DFT results

CdPb3SSe3 in Amm2, Pm order | r2SCAN | calculated band gap Eg 0.50 eV
Ti2W5 in C2/m, +0.8% uniaxial strain along [010] | PBEsol | calculated band gap Eg 0.00 eV
ordered Mg0.25Cd0.25Hg0.5S in Pmm2, on the lattice of MgCdHg2Se4 | HSE06 | calculated band gap Eg 1.32 eV
Pb4CdTe5 in I4/mmm | revTPSS | calculated band gap Eg 0.37 eV
Zr2YSe4 in P2/m | BLYP | calculated band gap Eg 0.00 eV
BaZrN2 in P4/nmm, +1.5% uniaxial strain along [001] | HSE06 | calculated band gap Eg 2.15 eV; vs experiment: unstrained BaZrN2 (P4/nmm): band gap 1.97 eV (polycrystal, optical absorption edge)
GaAlSbAs in Pmm2 | TASK | calculated band gap Eg 0.88 eV
alpha-alane (AlH3), at 5 GPa | HSE06@PBE | calculated band gap Eg 3.88 eV; vs experiment: AlH3 (R-3c) at ambient pressure: optical gap 3.72 eV (powder, UV-vis diffuse reflectance absorption edge)
TiCrAl6 in P4/mmm | HSE06 | calculated band gap Eg 0.00 eV
PuCo3 in R-3m | PBEsol+SOC (remark: doubtful) | calculated band gap Eg 0.00 eV
NbW3S4Se4 in P-6m2, -2% biaxial strain in the (0001) plane | HSE06+D3(BJ) | calculated band gap Eg 0.00 eV
TiWS2Se2 in P-3m1, +1% biaxial strain in the (0001) plane, other dimensions held | r2SCAN+D3(BJ) | calculated band gap Eg 0.00 eV